Simulation summary

hybrid DFT (HSE06) gives Sr3CaMg4O8 in Pm, #6 a calculated direct band gap of 4.698 eV. rVV10 gives carbonyl sulfide in R3m, #160 (external pressure of 3 GPa) a calculated direct band gap of 4.178 eV. HSE06+D3(BJ) predicts that C5H5NTe3 in P-1, #2 ((001)-plane biaxial strain: +2.4%) has a calculated direct band gap of 0.985 eV. GW (G0W0 from HSE06) predicts that Mg2SSe in I41/amd, #141 has a calculated direct band gap of 3.882 eV. RS-DDH gives wurtzite-derived Mg2PN3 (ε_[001] = -0.75%, uniaxial) a calculated direct band gap of 6.486 eV and a median optical transition energy of 11.55 eV. hybrid DFT (HSE06) gives Mg2CdZnSe4 in I-42m a calculated direct band gap of 2.688 eV. DFT (PBEsol) gives 2H-YCuO2 in P63/mmc, #194 a calculated direct band gap of 2.721 eV. hybrid DFT (HSE06) predicts that RhC6N6H3 in P-31m, #162 (in the CoC6N6H3 lattice) has a calculated direct band gap of 7.498 eV. evGW@r2SCAN gives AlBrI2 in P-1 (at 4 GPa) a calculated direct band gap of 5.087 eV. vdW-DF-C09 gives Ba2BiTaO6 in Pmm2, #25 a calculated direct band gap of 2.200 eV. As measured, Ba2BiTaO6 (R-3) has a band gap of 3.2 eV (film, 40 nm, optical absorption). DFT (r2SCAN) gives Ag2SiSeTe2 in Cmc21, #36 ((100)-plane biaxial strain: -1.6%) a calculated direct band gap of 1.069 eV. r2SCANh gives LaInS2 in R-3m, #166 (external pressure of 0.5 GPa) a calculated direct band gap of 2.797 eV. DFT (LDA) gives Ruddlesden-Popper Sr2TiO4 in I4/mmm (+0.5% biaxial strain in the (001) plane) a calculated direct band gap of 2.086 eV. vdW-DF-C09 gives Sc4In3N7 in I4mm, #107 a calculated direct band gap of 0.323 eV. r2SCAN0 predicts that SrCaLa2Ag2S6 in Pm, #6 has a calculated direct band gap of 3.146 eV. DD-r2SCANH predicts that In3ScO6 in R-3, #148 (in the Y3ScO6 lattice) has a calculated direct band gap of 3.607 eV. AK13 gives magnesium metasilicate ilmenite (uniaxially strained by -4.5% along [1-100], zero transverse strain) a calculated direct band gap of 8.567 eV. Measurements on unstrained MgSiO3 (enstatite, Pbca) find a band gap of 8.8 eV (300 K, normal-incidence specular reflectance). hybrid DFT (HSE06) gives wurtzite gallium arsenide in P63mc, #186 a calculated direct band gap of 1.341 eV and a directionally averaged hole effective mass (harmonic mean) of 0.163 m_e. In experiments on GaAs (F-43m), the hole mass is 0.5 m_e (averaged). In experiments on GaAs (cubic, F-43m), the band gap is 1.35 eV. DFT (LDA) gives CaNb2O6 in C2/m a calculated direct band gap of 3.674 eV. DD-r2SCANH gives Ca2HgC3N6 in C2/m a calculated direct band gap of 3.750 eV. DFT (r2SCAN) predicts that BaGa2B2O7 in Cmcm, #63 has a calculated direct band gap of 4.813 eV. hybrid DFT (HSE06) gives SnSi4O9 in C2, #5 (external pressure of 4.5 GPa) a calculated direct band gap of 4.482 eV and a directionally averaged hole effective mass (harmonic mean) of 2.477 m_e. GW (G0W0 from PBE) gives Tl2SrZn2S4 in C2/m, #12 a calculated direct band gap of 2.756 eV. DFT (PBEsol) predicts that In4AlP2Sb3 in C2, #5 (shear strain of +3.6% between the [001] and [010] directions) has a calculated direct band gap of 0.277 eV. HSE06+D3 gives C5H8O3S2 in P21/c, #14 a calculated direct band gap of 4.229 eV. DD-r2SCANH gives Al2BAs3 in Imm2, #44 a calculated direct band gap of 1.814 eV. evGW0@r2SCAN gives scandia in Pbca, #61 ((100)-plane biaxial strain: +3.6%) a calculated direct band gap of 6.516 eV. In experiments on unstrained Sc2O3 (Ia-3), the band gap is 6.0 eV (approximate). evGW0@r2SCAN predicts that InSc2Al4N7 in R3m, #160 ((0001)-plane biaxial strain: -2%) has a calculated direct band gap of 2.699 eV. HSE06+D3(BJ) predicts that Sr2TeCl2 in P-3m1 (on the lattice of Ca2TeCl2) has a calculated direct band gap of 4.219 eV. PBE0 gives Ca6SSe3Te2 in C2/m, #12 a calculated direct band gap of 3.407 eV. r2SCAN+SOC gives NbIrPb in F-43m, #216 a calculated direct band gap of 1.383 eV. evGW@r2SCAN gives Be2Cd3SSe4 in I-4m2, #119 a calculated direct band gap of 2.369 eV.